At the r2SCAN level, Be26PdSe27 (F-43m) (remark: the magnetic order is undecided) shows a net magnetic moment μ of 0.04 μ_B/atom.
According to r²SCAN+D4, ZrTiSe4 (P2/m) has a net magnetic moment μ of 0.00 μ_B/atom.
According to r²SCAN0, Ba7PtAl16O32 (P1) has a net magnetic moment μ of 0.00 μ_B/atom.
At the r2SCAN level, Fe2MnGe (Fm-3m) shows a net magnetic moment μ of 0.00 μ_B/atom. Measurements on Fe2MnGe (hexagonal DO19, P63/mmc) find a saturation moment per atom of 1.212 μB (5 K, vibrating sample magnetometry).